Simulation summary

r²SCAN predicts that RuCo2NiSi8 in Pmmm, no. 47 (biaxial ε∥ = +1.5%, (001) plane) has a theoretical band gap Eg of 0.00 eV.

PBEsol gives MnZnAl4Te8 in C2, no. 5 (biaxial ε∥ = -0.5%, (001) plane) a theoretical band gap Eg of 0.44 eV.

LDA gives SnPbBr4 in P2/m, no. 10 (+5.4% shear deformation between [010] and [001]) a theoretical band gap Eg of 1.80 eV.

GW (G0W0 from PBE) gives SiGeO4 in Cmmm, no. 65 (biaxial ε∥ = -0.75%, (001) plane) a theoretical band gap Eg of 5.68 eV.

HSE06 gives EuO in R3m, no. 160 (remark: not the ground state) a theoretical band gap Eg of 1.12 eV. Measurements on EuO (fcc, Fm-3m) find an optical gap of 1.12 eV (4f to 5d t2g gap).

PBE gives Mg2ScPO2 in I4/mmm, no. 139 (16 GPa) a theoretical band gap Eg of 0.00 eV.

HSE06@PBE gives Hf3ZrO8 in Pmm2, no. 25 (biaxial ε∥ = +2.4%, (100) plane) a theoretical band gap Eg of 6.27 eV.

HSE06 gives BiVO4 in P4/nbm, no. 125 (biaxial ε∥ = +1%, (001) plane) a theoretical band gap Eg of 2.35 eV.

PBE predicts that Hf2S2SeTe in P3m1, no. 156 (cell parameters taken from Mo2S2SeTe) has a theoretical band gap Eg of 0.00 eV.

LAK predicts that rutile GeO2 (biaxially strained by -3% in the (001) plane, cell otherwise fixed) has a theoretical band gap Eg of 3.16 eV. In the lab, unstrained GeO2 (rutile, P42/mnm) shows a band gap of 4.68 eV (10 K, optical absorption).

WC gives cubic spinel Ge3N4 a theoretical band gap Eg of 2.09 eV.

r2SCAN+D3(BJ) predicts that Mg3Zn2O5 in R-3m (+3% uniaxial strain along [0001]) has a theoretical band gap Eg of 3.53 eV.

HSEsol gives BaSrTiPbO6 in Pmm2 (+0.8% biaxial strain in the (001) plane) a theoretical band gap Eg of 2.55 eV.

HSE06@PBE gives 8H-SiC (P63mc before relaxation) a theoretical band gap Eg of 2.68 eV. As measured, it has a band gap of 2.86 eV (8H, indirect, exciton gap).

r2SCAN+rVV10 gives AuAlTeSe in Pmm2, no. 25 a theoretical band gap Eg of 0.00 eV.

HSE06@PBE predicts that Y2TaNbO8 in P2, no. 3 (8 GPa) (remark: doubtful: the step to a band edge, which was taken from another method's bands, may not hold here) has a theoretical band gap Eg of 5.55 eV.